{"compound": "Cs2LiBiBr6", "space_group": "Fm-3m", "method": "PBEsol", "static dielectric constant": 16.4}
{"compound": "Hf3NbFe8", "space_group": "No. 156", "method": "PET-OMat-S (machine-learned potential)", "E_form [eV atom⁻¹]": -0.26}
{"compound": "FeNi", "space_group": "Pm-3m", "system": "on the lattice of FePd", "method": "PBE", "magnetization M [μ_B/atom]": 1.90, "expt.": "unstrained Fe0.5Ni0.5 (alloy, Fm-3m): saturation moment per atom 1.56 μB (single crystal, 300 K, disordered, volume magnetization)"}
{"compound": "Ga5PAs4", "space_group": "No. 160", "system": "+1.5% (0001) biaxial strain", "method": "r²SCAN", "electron effective mass m* [m_e]": 0.06}
{"compound": "Ga5P2Bi3", "space_group": "No. 44", "system": "-4.5% (100) biaxial strain, out-of-plane dimension fixed", "method": "PBE", "calculated energy gap [eV]": 0.00}
{"compound": "Ni2Si", "space_group": "Pnma", "method": "PBEsol", "V/N [Å3/atom]": 10.6, "expt.": "volume 10.92 Å³/atom (diffraction)"}
{"compound": "LiCO2", "space_group": "No. 14", "method": "GLLB-SC", "reciprocal of the direction-averaged inverse hole effective mass [m_e]": 1.989}
{"compound": "KLaO2", "space_group": "No. 166", "method": "PBE", "D_calc [g cm⁻³]": 4.593, "mean nearest-neighbour (NN) spacing [Å]": 2.576, "a-axis length [Å]": 3.731, "c-axis lattice parameter [Å]": 18.89, "mean bond length between the La site and its 6 nearest neighbours [Å]": 2.466, "expt.": "density 4.68 g/cm³ (α-NaFeO2 type, powder, directly measured, not X-ray density), a = 3.7, c = 18.71 Å (α-NaFeO2 type, X-ray powder diffraction)"}
{"compound": "marcasite-type iron diselenide", "method": "HSE03", "remark": "doubtful: the k-points may have missed a band edge, or a crossing of bands", "calculated energy gap [eV]": 1.30, "expt.": "band gap 0.9 eV"}
{"compound": "SrAl2HfO6", "space_group": "No. 123", "method": "PBEsol", "a-axis length [Å]": 3.673, "c-axis lattice parameter [Å]": 7.360, "D_calc [g cm⁻³]": 6.958, "mean nearest-neighbour (NN) spacing [Å]": 1.973, "shortest Hf–neighbor distance in the first coordination shell [Å]": 2.433, "distance from Hf to its farthest first-shell neighbor [Å]": 2.597}
{"compound": "Fe2CuNi5", "space_group": "No. 47", "system": "+1% (001) biaxial strain, out-of-plane dimension fixed", "method": "RPBE", "magnetization M [μ_B/atom]": 1.14}
{"compound": "NaGaSeTe", "space_group": "No. 187", "method": "HSE06", "calculated energy gap [eV]": 0.00}
{"compound": "HfSi3O8", "space_group": "P3", "method": "RPBE", "electron effective mass m* [m_e]": 0.91}
{"compound": "Al3P2As", "space_group": "No. 156", "system": "under uniaxial strain of +1.5% in the [0001] direction, other dimensions fixed", "method": "GFN1-xTB (tight binding)", "strain energy [meV atom⁻¹]": 1.932, "tension-positive uniaxial stress [GPa]": 1.885}
{"compound": "RuWO5", "space_group": "No. 38", "system": "+2.25% (010) biaxial strain", "method": "CHGNet 0.3.0 (machine-learned potential)", "strain energy [meV atom⁻¹]": 13.16, "average in-plane stress (tensile positive) [GPa]": 6.752}
{"compound": "WMoP2I2", "space_group": "No. 26", "system": "at 2 gigapascals", "method": "r2SCAN+D3(BJ)", "distance from W to its farthest first-shell neighbor [Å]": 2.979, "(V − V0)/V0 [%]": -4.465}